Computed values

formula; symmetry; system; theory; calculated widest gap near the Fermi level [eV]; calculated gap between filled and empty levels [eV]; measured
wurtzite ZnSe; P63mc; -; HISS; 2.958; 2.958; band gap 2.8 eV (wurtzite)
cubic boron arsenide; No. 216; -; r²SCAN; 1.376; 1.376; band gap 1.8 eV (approximate value)
Sr2Sb2O2S3; No. 12; As-on-S substitution (10-fold site), 1 in 9; TASK; 1.781; 0.000; undoped Sr2Sb2O2S3 (P21/c): band gap 2.44 eV (powder, diffuse reflectance)
LaCu2BiO2Se2; No. 99; S-on-Se substitution (site 2 of 2), 1 in 8; HSE06; 1.089; 1.089; -
CdHgZn2S4; P-42m; neutral Hg-on-Zn antisite, 32-atom cell; HSE06; 1.876; 1.876; -
scheelite-type yttrium orthovanadate; -; -; DD-RSH-CAM; 5.836; 5.836; YVO4 (zircon, I41/amd): band gap 3.8 eV (single crystal, optical absorption and reflectance)
MgPb2Sn2Se5; No. 44; neutral Se-on-Pb antisite defect (site 2 of 2), 30-atom cell; HSE06; 0.734; 0.734; -
vysotskite (palladium(II) sulfide); No. 84; -; HSE12; 1.203; 1.203; band gap 1.6 eV
AuPSe4; No. 2; -; LDA; 0.743; 0.743; -
Mg2GeO4; Fd-3m; -; PBEsol+SOC; 3.330; 3.330; Mg2GeO4 (spinel, Fd-3m): optical gap 5.1 eV (film, spectroscopic ellipsometry)
Fr2PtH4; No. 139; neutral Pt vacancy, 28-atom cell; r2SCAN+rVV10; 1.405; 0.962; -
ScIn6GaN8; No. 12; neutral In vacancy (site 1 of 3), 32-atom cell; r2SCAN+D3(BJ)-ATM; 0.953; 0.000; -